Simulation summary

compound  space group  expt.  functional  remark  result
orthorhombic ruthenium diboride  -  -  DFT (r2SCAN)  -  distance from B to its farthest first-shell neighbor 1.882 Å
hexagonal close-packed nickel  -  -  vdW-DF-C09  -  lowest ω_opt(Γ) (< 0 if imaginary) 139.9 cm⁻¹
barium calcium silver arsenide (BaCaAg₂As₂)  P3̄m1  -  DFT (r2SCAN)  doubtful: the gap is so narrow that the bands may be inverted  harmonic mean of the directional hole effective masses 0.057 m0
Ba₂CuTeO₆  I4/mmm  Ba2CuTeO6 (I4/m): volume 13.50 Å³/atom (diffraction)  HSEsol  -  volume per atom 13.1 A^3/atom